Simulation summary

We ran PBEsol on monoclinic ordered Ga₁.₅Al₁.₅BiN₂ (Cm) and found that its ΔEf is -0.38 eV/atom.

We ran SevenNet-l3i5 (machine-learned potential) on rhombohedral ZnSnO₃ (R32) (remark: without LO-TO splitting) and found that its highest Γ-point phonon frequency is 621 cm-1.

We ran r²SCAN on a nanosheet of BSb (remark: without LO-TO splitting) and found that its highest Γ-point phonon frequency is 736 cm-1.

When cubic Cs₃Sb (0.5 GPa) is calculated with PBE0, the calculated minimum vertical band gap is 2.308 eV. In the lab, Cs3Sb (alloy, Fd-3m) at ambient pressure shows a band gap of 1.6 eV (300 K).

We ran PET-OMat-S+D3(BJ) (machine-learned potential) on trigonal ordered WS₀.₇₅SeTe₀.₂₅ (P3m1) and found that its mean atomic volume is 19.6 Å³/atom.

We ran PBE+D3(BJ) on 2H beta-GaSe and found that its elastic stiffness constant C33 is 38.56 GPa, its elastic stiffness constant C44 is 9.29 GPa and its Poisson's ratio (Voigt–Reuss–Hill average) is 0.251.

When tetragonal YInN₂ (P4/mmm) (3 GPa) is calculated with LDA, the elastic stiffness constant C44 is 110.0 GPa.

We ran PBEsol on Hf2W (Cmmm) (-1.2% uniaxial strain along [010]) and found that its maximum distance from W to its first-shell neighbors is 2.635 Å and its average transverse strain is 0.374 %.

We ran PBEsol on rhombohedral ordered Mg₀.₅Zn₀.₅SiO₃ (R3) ((101̄0) biaxial strain, ε∥ = +1.5%, ε⊥ = 0) and found that its conduction-band effective mass is 0.37 mₑ.

We ran PBE on tetragonal ZrV₃O₈ (P4̄m2) (remark: doubtful) and found that its largest local magnetic moment (spin contribution) is 1.107 μ_B.

When orthorhombic Sn₂SbVO₆ (Pmm2) (lattice fixed to that of Pb₂SbVO₆) is calculated with revPBE, the net magnetization is 0.12 μB per atom.

We ran LDA on orthorhombic FeCoPd₂ (Cmmm) and found that its DOS near EF (about ±0.2 eV) is 1.044 states/eV per atom, its mean magnitude of the group velocity on the Fermi surface is 2.696 10⁵ m/s, its spin polarization near the Fermi level is -72.95 % and its largest local magnetic moment (spin contribution) is 2.972 μ_B.